DFT results

When a sheet of InS (space group P63/mmc) (1 layer) is calculated with PBE+D3(BJ), the reciprocal of the direction-averaged inverse hole effective mass is 4.067 mₑ.
We ran GGA-PBEsol on Al4 Ga1 In1 O12 Sc2 (space group P1, #1) (remark: doubtful) and found that its reciprocal of the direction-averaged inverse hole effective mass is 5.234 mₑ.
When a sheet of Br1 Cl3 Ni2 (space group C2/m, #12) (thickness of 2 layers) is calculated with rev-vdW-DF2, the reciprocal of the direction-averaged inverse hole effective mass is 0.919 mₑ and the largest atomic spin magnetic moment is 1.425 μB.
We ran DFT-LDA on a sheet of Ga2SeS (space group P63mc) (2 layers) and found that its reciprocal of the direction-averaged inverse hole effective mass is 2.868 mₑ.
We ran GGA-PBE on Ag1 Ba1 Ge1 Li1 Se4 (space group I-4, #82) and found that its reciprocal of the direction-averaged inverse hole effective mass is 0.569 mₑ.
We ran r²SCAN on rock salt MgSe and found that its reciprocal of the direction-averaged inverse hole effective mass is 0.401 mₑ, its isotropic shear modulus μ (Hill approximation) is 47.03 GPa, its E_Hill is 114.4 GPa, its elastic modulus C11 is 126.2 GPa, its elastic modulus C12 is 37.66 GPa and its elastic modulus C44 is 48.94 GPa.
We ran GGA-PBE on Al2 Be1 O4 (space group P21/m, #11) and found that its reciprocal of the direction-averaged inverse hole effective mass is 2.366 mₑ, its isotropic shear modulus μ (Hill approximation) is 65.75 GPa, its E_Hill is 173.0 GPa, its maximum zone-centre vibrational frequency of the computational cell is 890.4 cm^-1, its Poisson's ratio from the Hill-averaged bulk and shear moduli is 0.316 and its polycrystalline longitudinal sound velocity is 9.260 km s⁻¹. Experiment gives Al2 Be1 O4 (Pnma) a shear modulus of 160 GPa (single crystal, aggregate average of measured single-crystal elastic constants) and a Poisson's ratio of 0.3. Experiment gives Al2 Be1 O4 (chrysoberyl, Pnma) a Young's modulus of 470 GPa (single crystal, approximate value). Experiment gives Al2 Be1 O4 (olivine, Pnma) a longitudinal speed of sound of 11.011 km/s (298 K, Hill average from single-crystal constants, ultrasonic pulse).
When S1 Se3 W2 (space group C2/m, #12) is calculated with optB88-vdW, the reciprocal of the direction-averaged inverse hole effective mass is 0.889 mₑ.
When Al1 N3 Sc2 (space group I4/mmm, #139) is calculated with revTPSS (remark: doubtful: the gap is so narrow that the bands may be inverted), the reciprocal of the direction-averaged inverse hole effective mass is 0.338 mₑ.
We ran SCAN on Hf2ZrTiO8 (space group I-4) and found that its reciprocal of the direction-averaged inverse hole effective mass is 1.625 mₑ.
We ran r²SCAN+D3(BJ) on K1 Na1 O6 Sb2 (space group R3, #146) (remark: doubtful) and found that its reciprocal of the direction-averaged inverse hole effective mass is 4.353 mₑ.
When MgZn2Cd3O6 (space group Cm) is calculated with AM05+U, the reciprocal of the direction-averaged inverse hole effective mass is 0.452 mₑ.